ordered Si0.5Sn0.5 [Cc] by PET-OMAD-S (machine-learned potential) → average volume per atom 26.4 A^3/atom
Ag3 In1 [P-3m1], ε_biax = +2.4% in the (0001) plane by DFT (LDA) → average volume per atom 18.1 A^3/atom [lab value: unstrained Ag3 In1 (Pm-3m): volume = 17.79 Å³/atom (diffraction)]
In [R-3m] by DFT-PBE → average volume per atom 28.1 A^3/atom [lab value: In (I4/mmm): volume = 26.02 Å³/atom (diffraction)]
Ga3AlP4 [Amm2], at 1.5 GPa by SevenNet-l3i5 (machine-learned potential) → average volume per atom 20.4 A^3/atom
Hf1 Mo1 N2 [P-3m1], ε_biax = -3% in the (0001) plane by PET-OMat-S (machine-learned potential) → average volume per atom 10.6 A^3/atom
ordered SnS0.2Se0.8 [R-3m] by PET-OMAD-S (machine-learned potential) → average volume per atom 25.7 A^3/atom
Mo1 S4 Sn1 [P-6m2] by MACE-MPA-0+D3(BJ) (machine-learned potential) → average volume per atom 19.5 A^3/atom
Ge1 N4 O1 Se1 Si3 [P1] by MACE-MPA-0 (machine-learned potential) → average volume per atom 13.5 A^3/atom
bcc Fe by RPBE → average volume per atom 11.7 A^3/atom [lab value: volume = 11.77 Å³/atom (300 K, diffraction)]
wurtzite BeO [P63mc], ε_biax = +0.5% in the (0001) plane by DFT (LDA) → average volume per atom 6.7 A^3/atom [lab value: unstrained BeO (P63mc): volume = 6.90 Å³/atom (diffraction)]
ordered W0.5Mo0.5O2 [Cm], external pressure of 1 GPa by PBE+D3(BJ) → average volume per atom 11.3 A^3/atom
Br1 I2 K1 Sn1 [P4/mmm] by SevenNet-0 (machine-learned potential) → average volume per atom 45.1 A^3/atom
Sb1 Y1 [P63/mmc] by DFT-PBEsol → average volume per atom 29.6 A^3/atom [lab value: Sb1 Y1 (Fm-3m): volume = 29.28 Å³/atom (diffraction)]
Au1 Ni1 Pd1 Sn1 [P3m1] by DFT-PBEsol → average volume per atom 17.7 A^3/atom
As1 Sb1 [R3m] by DFT (LDA) → average volume per atom 24.7 A^3/atom [lab value: As1 Sb1 (R-3m): volume = 25.35 Å³/atom (diffraction)]
GeSiO4 [I-4] by rigid-ion Morse (force field) (remark: doubtful) → average volume per atom 18.9 A^3/atom
Ag1 Cu2 Ni1 [I-4m2], -2.4% uniaxial strain parallel to [110] by EAM (force field) → average volume per atom 13.2 A^3/atom
W by DFT (r2SCAN) → average volume per atom 15.7 A^3/atom [lab value: volume = 15.85 Å³/atom (diffraction)]
B1 C2 Li2 [I4/mmm] by PET-MAD-S 1.6 (machine-learned potential) → average volume per atom 10.0 A^3/atom
Se4 Ta1 W1 [P-6m2] by rev-vdW-DF2 → average volume per atom 21.3 A^3/atom
MnO [Pmc21] by DFT-PBEsol → average volume per atom 12.2 A^3/atom [lab value: MnO (Fm-3m): volume = 10.98 Å³/atom (diffraction)]
Ge1 O6 Si1 Zr1 [P2] by DFT-PBE → average volume per atom 18.6 A^3/atom
Ba1 Ca1 O6 Sn2 [Amm2] by DFT-PBEsol → average volume per atom 13.6 A^3/atom
Ge1 N4 O2 Si1 Ti2 [P1], ε_biax = +0.5% in the (001) plane by MACE-MPA-0 (machine-learned potential) → average volume per atom 15.3 A^3/atom